First-principles data

Within DFT (PBEsol), Eu₃TiPt₄ [P4/mmm] is found to have a cell volume per atom of 20.0 Å3/atom.

VMoN₂ [Pmm2] was studied in DFT (r2SCAN), where its cell volume per atom equals 9.3 Å3/atom.

As measured, Mg2Ni (P6222) has a volume of 17.17 Å³/atom (diffraction). Within PET-OMat-S (machine-learned potential), Mg₂Ni [Fm-3m] is found to have a cell volume per atom of 19.1 Å3/atom.

Measurements on C10H4N2S2 (P21/c) find a volume of 12.86 Å³/atom (293 K, diffraction). Within r2SCAN+rVV10, C₁₀H₄N₂S₂ [P2₁/c] is found to have a cell volume per atom of 12.1 Å3/atom.

Nb₃V [Cmcm] was studied in DFT (PBEsol), where its cell volume per atom equals 16.4 Å3/atom.

Within DFT (PBEsol), Pb2SiGe2 [Cm] (+1% uniaxial strain along [100]) is found to have a cell volume per atom of 28.5 Å3/atom.

BeFeSi [I4mm] was studied in r2SCAN0, where its cell volume per atom equals 9.3 Å3/atom.

La₄PdPtN₄ [Cmmm] was studied in DFT (PBEsol), where its cell volume per atom equals 17.3 Å3/atom.